Calculated properties

compound & space group & system & experiment & functional & remark & volume per atom [Å3/atom] \\
\hline
TaNb₂MoP₄ & Pmm2, no. 25 & - & - & DFT-PBEsol & - & 15.2 \\
ordered In₀.₅Al₀.₂₅Ga₀.₂₅Te & I-42m, no. 121 & - & - & DFT-r2SCAN & - & 31.1 \\
Co₂GaGe₂ & P-3m1, no. 164 & - & - & DFT-PBEsol & - & 13.4 \\
ordered ZnS₀.₅Se₀.₂₅Te₀.₂₅ & Pm, no. 6 & +0.8% uniaxial strain along [100] & - & Stillinger-Weber (force field) & - & 23.0 \\
Sr₂Si₃Al₅ & P-4m2, no. 115 & - & - & WC & - & 20.8 \\
Al₆AsSb₅ & P3m1, no. 156 & - & - & PET-OMAD-S (machine-learned potential) & - & 28.1 \\
Ag3PdNi & P2/m & at 8 GPa & - & EAM (force field) & - & 14.7 \\
LiFeF₄ & Cmmm, no. 65 & - & - & DFT-PBEsol & - & 10.9 \\
Ba₂CdTeO₆ & R-3, no. 148 & +3.6% biaxial strain in the (0001) plane & - & r²SCAN+D3(BJ)-ATM & - & 15.2 \\
AgAuCl4 & C2/c & - & volume = 24.88 Å³/atom (diffraction) & r²SCAN+D3(BJ)-ATM+SOC & - & 24.6 \\
Ba₂RuZnO₆ & Fm-3m, no. 225 & -2% uniaxial strain along [111] & - & DFT-r2SCAN & not the ground state & 13.0 \\
MgAl2Se4 & I422 & - & - & DFT-PBEsol & - & 22.8 \\
CdIn₂SnO₆ & R3, no. 146 & +3% uniaxial strain along [1-100] & - & DFT (LDA) & - & 12.7 \\
In₃SnPb₂Sb₃ & R3, no. 146 & - & - & DFT-r2SCAN & - & 30.4 \\
montroydite (HgO) & Pnma & - & volume = 16.07 Å³/atom (diffraction) & r²SCAN+D3(BJ) & doubtful: two programs disagree under rev-vdW-DF2 & 16.2 \\
Pb₂HgSe₂Te & P-3m1, no. 164 & - & - & r²SCAN-L & - & 29.5 \\
ordered Mo₀.₅W₀.₅SSe & Cm, no. 8 & - & - & PET-MAD-S 1.6+D3(BJ) (machine-learned potential) & - & 19.3 \\
AgPdO₂ & Pmmm, no. 47 & - & - & rMS-RPBEl & - & 14.0 \\
CdCu₂O₃ & Pmmn, no. 59 & - & - & DFT-HSE06 & - & 12.0 \\
Cd₂MgTe₃ & Imm2, no. 44 & - & - & PET-OMAD-S (machine-learned potential) & - & 33.9 \\
CaMgLaWO6 & Cm & - & - & SevenNet-0 (machine-learned potential) & - & 14.0 \\
Ba₁₀CaLa & I4/mmm, no. 139 & - & - & mBEEF & - & 61.6 \\
V₄Mo & R-3m, no. 166 & at 16 GPa & - & PET-OMAD-S (machine-learned potential) & - & 12.4 \\
CdTe & - & +1% biaxial strain in the (110) plane & unstrained CdTe (F-43m): volume = 34.01 Å³/atom (diffraction) & DFT (LDA) & - & 33.9 \\